Computed values

DFT (PBEsol) predicts that Ag2NiSn (space group Pmm2, No. 25) has a ΔHf of 0.02 eV atom⁻¹.
r2SCAN meta-GGA gives Cu3Pt (space group Pm-3m, No. 221) an average volume per atom of 12.6 Å³/atom.
MACE-MPA-0 (machine-learned potential) gives BaBiNaO6Ti (space group F-43m, No. 216) an incompressibility of 127 GPa.
PET-MAD-S 1.6 (machine-learned potential) gives CNi3 (space group Pnma, No. 62) (uniaxially strained by +1.2% along [001]) an average volume per atom of 9.1 Å³/atom.
DFT (PBE) predicts that cubic perovskite CaO3Sn (space group Pm-3m, No. 221) has a Voigt–Reuss–Hill shear modulus of 83.31 GPa, an E_VRH of 210.9 GPa, an elastic constant C11 of 294.9 GPa, an elastic constant C12 of 77.27 GPa and an elastic constant C44 of 69.61 GPa. When CaO3Sn (Pnma) is measured, the shear modulus is 88 GPa (powder, ultrasonic interferometry).
DFT (PBE) predicts that BAl2AsSb2 (space group P3m1) has an elastic constant C44 of 32.72 GPa, a Hill-averaged Poisson ratio of 0.242, a Vickers hardness HV from an empirical formula of 5.982 GPa, a longitudinal wave velocity of the polycrystalline aggregate of 5.130 km/s, a polycrystalline transverse sound velocity of 2.993 km/s and a θD from elastic constants of 342.7 K.
DFT (PBE) gives Nb3NiZn (space group I4mm) an average DOS within approximately ±0.2 eV of the Fermi level of 0.699 states/eV per atom.
DFT (PBE) predicts that Al3GaIn2N6 (space group P3m1, No. 156) (under an applied pressure of 5 GPa) has a volume change of -2.913 %.
HSE06@PBE predicts that orthorhombic CaHfO3 (space group Pnma, No. 62) has a calculated electronic band gap of 6.47 eV.
SevenNet-l3i5 (machine-learned potential) gives Sn2Si7C (space group P1) (remark: doubtful: it relaxed to a cell whose proportions differ from the given one's by over 8%) a Voigt–Reuss–Hill shear modulus of 28.59 GPa, an E_VRH of 75.72 GPa, a Hill-averaged Poisson ratio of 0.325, a longitudinal wave velocity of the polycrystalline aggregate of 5.486 km/s, a polycrystalline transverse sound velocity of 2.796 km/s and a θD from elastic constants of 342.2 K.
r2SCAN meta-GGA predicts that Cl3CrK (space group Pm-3m, No. 221) has an average DOS within approximately ±0.2 eV of the Fermi level of 0.149 states/eV per atom, a spin polarisation in the vicinity of the Fermi level of 100 % and a largest atomic spin magnetic moment of 3.788 μ_B.
DFT (PBE) predicts that a 2D sheet of ReS2Se2V (-0.5% in-plane uniaxial strain perpendicular to the shortest lattice vector) has an in-plane transverse strain of 0.117 %.
r2SCAN meta-GGA gives N7V3W4 (space group P3m1, No. 156) (uniaxially strained by +0.8% along [0001]) an average DOS within approximately ±0.4 eV of the Fermi level of 0.425 states/eV per atom, a strain energy per atom of 1.345 meV/atom and a σ (uniaxial, tension positive) of 5.798 GPa.
DFT (PBEsol) gives ordered CsSn0.5Ge0.5Br3 (space group P4/mmm, No. 123) an a of 5.631 Å, a unit-cell edge length c of 22.42 Å, a ρ_calc of 4.375 g cm⁻³ and a mean nearest-neighbour distance of 3.011 Å.
DFT (PBE) predicts that ordered YSc1.5In0.5N3 (space group Cm, No. 8) (under biaxial strain of -3.6% in the (001) plane) has a longest Sc–X distance (X = first-shell neighbor) of 2.295 Å and an ε⊥ (normal to the (001) plane) of 2.155 %.
DFT (PBEsol) predicts that InNbO4 (space group Cmmm) has a ΔHf of -2.30 eV atom⁻¹.
DFT (PBE) gives ordered PbZr0.5Ti0.5O3 (space group Pmm2, No. 25) an average volume per atom of 14.3 Å³/atom.
DFT (PBE) predicts that TlAlSb2 (space group P-4m2) has an incompressibility of 38 GPa.
DFT (PBE) predicts that a 2D sheet of GeSe6Sn2 has a hole conductivity effective mass (directional harmonic mean) of 0.325 m₀.
PET-OMat-S (machine-learned potential) predicts that MnCr2O4 (space group I41md) (remark: doubtful) has an average volume per atom of 11.4 Å³/atom. Experimentally, MnCr2O4 (Fd-3m) has a volume of 10.72 Å³/atom (diffraction).
DFT (PBE) gives antifluorite Na2Te a calculated electronic band gap of 2.05 eV.
DFT (PBE) gives ordered Ba0.5Sr0.5ZrO3 (space group Cmcm, No. 63) a calculated electronic band gap of 3.40 eV.
PBEsol0 gives WMo3Se8 (space group Pmm2) (+1.2% shear strain between [100] and [010]) a calculated electronic band gap of 1.89 eV.
RPBE gives zinc-blende CSi ((111) plane strained biaxially by +1%, remaining dimensions unchanged) a calculated smallest valence-to-conduction band gap at the same k-point of 4.552 eV. Experimentally, unstrained CSi (3C, F-43m) has a smallest direct gap of 6.0 eV (298 K).
WC gives Cs2NO6P (space group Pm, No. 6) (under biaxial strain of -2% in the (100) plane) a calculated electronic band gap of 3.03 eV.
r2SCAN meta-GGA gives ordered Cd0.25Hg0.75Te (space group P-43m, No. 215) an incompressibility of 40 GPa.
DFT (PBE) predicts that Ge2W (space group I4/mmm, No. 139) has an average volume per atom of 15.4 Å³/atom.
DFT (PBEsol) predicts that GaGe (space group I-4m2, No. 119) has an average DOS within approximately ±0.2 eV of the Fermi level of 0.444 states/eV per atom.
DFT (PBEsol) predicts that Sc3Al2N5 (space group R-3m) (+2.4% biaxial strain in the (0001) plane, other dimensions held) has a strain energy per atom of 19.52 meV/atom and an average of the two in-plane principal stresses (tension taken as positive) of 12.66 GPa.
DFT (PBE) predicts that O5WZr (space group I4mm, No. 107) (under an applied pressure of 1.5 GPa) has a calculated smallest valence-to-conduction band gap at the same k-point of 1.450 eV.
DFT-LDA gives ordered FeSn0.5Si0.5 (space group P-6m2, No. 187) (remark: doubtful: it includes the strain energy of another functional's geometry) a ΔHf of -0.18 eV atom⁻¹.
PBE0@PBE gives a 2D sheet of Mo3S4Te2 (uniaxially strained by +1.6% along a shortest lattice vector) a calculated smallest valence-to-conduction band gap at the same k-point of 2.732 eV.